Simulation summary

[GGA-PBEsol] hexagonal ScN (P6_3/mmc): energy of formation = -1.97 eV/atom; vs lab value: ScN (Fm-3m): formation enthalpy -284.5 kJ/mol (single crystal, 298 K)
[PBE+D3(BJ)] Ga2NAs (R3m): density of states within about 0.2 eV of the Fermi level = 0.134 states/eV per atom
[GGA-PBEsol] orthorhombic Co3NiSi8 (Cmmm): longest distance from Co to its first shell of neighbours = 2.309 Å
[PET-OMAD-S (machine-learned potential)] rhombohedral Cu3TeS3Cl (R3m), biaxially strained by +1% in the (0001) plane: volume = 19.6 Å³/atom; vs lab value: unstrained Cu3TeS3Cl (R3m): volume 20.25 Å³/atom (diffraction)
[GGA-PBE] orthorhombic Y4Mn13B4 (Cmmm): volume = 15.1 Å³/atom
[GGA-PBEsol] tetragonal CoPtNi6 (P4/mmm): density of states within about 0.2 eV of the Fermi level = 1.492 states/eV per atom, spin polarisation near the Fermi level = -73.32 %, largest spin moment on one atom = 1.860 μB
[HSE06@PBE] rhombohedral GaBP2 (R3m): calculated band gap = 1.20 eV
[WC] PbO, two-dimensional structure, in-plane uniaxial ε = +2.4%, ⊥ shortest lattice translation: mean electron mass = 0.38 m_e
[GGA-PBEsol] orthorhombic RuCo5 (Amm2), biaxially strained by -1.5% in the (100) plane: volume = 10.6 Å³/atom
[LDA] face-centered cubic Mg: bulk modulus = 42 GPa; vs lab value: Mg (P63/mmc): bulk modulus 35.6 GPa (isothermal)
[rSCAN] SrInVO4 (I4mm) (remark: doubtful: it includes the strain energy of another functional's geometry): energy of formation = -2.33 eV/atom
[HSE06] NiO8ICl (R3): calculated band gap = 3.84 eV
[GGA-PBE] CoNiGeSi (Pmc21): volume = 12.8 Å³/atom
[LDA] D019 Ti3In (P63/mmc): volume = 17.0 Å³/atom
[GGA-PBE] tetragonal TaVO5 (I4mm): energy of formation = -2.42 eV/atom
[SevenNet-0 (machine-learned potential)] orthorhombic Y3TaO7 (C222_1): volume = 13.7 Å³/atom; vs lab value: volume 13.17 Å³/atom (diffraction)
[vdW-DF2] tetragonal SnCdO2 (P4mm), using the SnZnO2 cell parameters: calculated band gap = 0.74 eV
[PET-OMat-S (machine-learned potential)] trigonal LiMg2 (P-3m1), +2.25% axial strain in the [11-20] direction: energy relative to the unstrained cell = 0.995 meV/atom, uniaxial stress, positive in tension = 0.584 GPa
[WC] moissanite-6H (SiC), (0001) biaxial strain, ε∥ = +4.5%, ε⊥ = 0: mean electron mass = 0.39 m_e; vs lab value: unstrained SiC (6H, P63mc): electron mass 0.61 m_e
[GGA-PBEsol] tetragonal FeCo6Pt (P4/mmm), biaxially strained by +0.75% in the (110) plane: calculated band gap = 0.00 eV
[SevenNet-l3i5 (machine-learned potential)] monoclinic W2GeSi3 (Pm): volume = 14.1 Å³/atom
[GGA-PBEsol] CaAu2Cd (Fm-3m), on the lattice of CaPd2Cd: bulk modulus = 130 GPa
[LDA] monoclinic LiAg2 (P2/m), +1.5% axial strain in the [010] direction (remark: without LO-TO splitting): top optical phonon = 385 cm-1
[GGA-PBEsol] tetragonal MgIn2Te4 (I-4) (remark: doubtful): static permittivity = 12.2